[DFT-PBEsol] rhombohedral Ag2Cd (R-3m): calculated density = 10.30 g/cc, mean nearest-neighbour distance = 2.886 angstrom, length of lattice vector a = 2.933 angstrom, lattice parameter c = 21.29 angstrom, mean Cd-site bond distance (CN = 12) = 2.933 angstrom
[PBE+D3(BJ)] rock-salt SrSe (Fm-3m): cell volume per atom = 30 Å3/atom [measured: volume 30.23 Å³/atom (diffraction)]
[DFT-PBEsol] trigonal Pt2Cu3 (P-3m1): theoretical energy band gap = 0.0 eV
[DFT-PBEsol] gallium phosphide (GaP), -2.25% biaxial strain in the (001) plane: CBM effective mass = 0.31 m₀ [measured: GaP (F-43m): electron mass 0.25 m_e (n-type, cyclotron mass, B along [100], pulsed-field cyclotron resonance)]
[PET-OMAD-S (machine-learned potential)] rhombohedral perovskite potassium niobate: ΘD (elastic) = 432.7 K
[WC] cubic RhZn (Pm-3m): theoretical energy band gap = 0.0 eV
[DFT-PBEsol] hexagonal PtTe (P63/mmc): bulk resistivity at room temperature = 24 μΩ-cm
[MACE-MPA-0 (machine-learned potential)] Pt2CuAg (P4/mmm): shear modulus (VRH average) = 49.92 GPa, Hill Young's modulus EH = 135.2 GPa, C11 = 192.1 GPa, C12 = 149.1 GPa, C13 = 129.1 GPa, C33 = 192.4 GPa
[DFT-PBEsol] tetragonal LiBGeO4 (I-4), +1.6% biaxial strain in the (001) plane: lowest ω_opt(Γ) (< 0 if imaginary) = 230.1 cm-1, average κL at 300 K = 16.44 W m-1 K-1, basal-plane (⊥ c) lattice thermal conductivity at T = 300 K = 17.36 W m-1 K-1, lattice thermal conductivity parallel to c (300 K) = 14.61 W m-1 K-1, average lattice thermal conductivity of the isotopically pure crystal at 300 K = 17.01 W m-1 K-1
[DFT-PBEsol] trigonal SrCd2Si2 (P-3m1): average DOS within approximately ±0.2 eV of the Fermi level = 0.611 states/eV per atom, Drude plasma energy ħω_p averaged over directions = 4.430 eV, intraband plasma energy for polarisation parallel to the basal plane = 4.511 eV, Drude plasma frequency for light polarized along c = 4.264 eV, directionally averaged resistivity–mean free path product = 14.44 10⁻¹⁶ Ω m², ρ0λ within the basal plane = 13.82 10⁻¹⁶ Ω m²
[MACE-MPA-0 (machine-learned potential)] hexagonal Zr2RuC (P63/mmc): C44 = 37.08 GPa, νH = 0.328, longitudinal wave velocity of the polycrystalline aggregate = 5.354 km s⁻¹, polycrystalline transverse sound velocity = 2.706 km s⁻¹, ΘD (elastic) = 360.7 K
[PET-OMAD-S (machine-learned potential)] cubic In3BP4 (P-43m): incompressibility = 80 GPa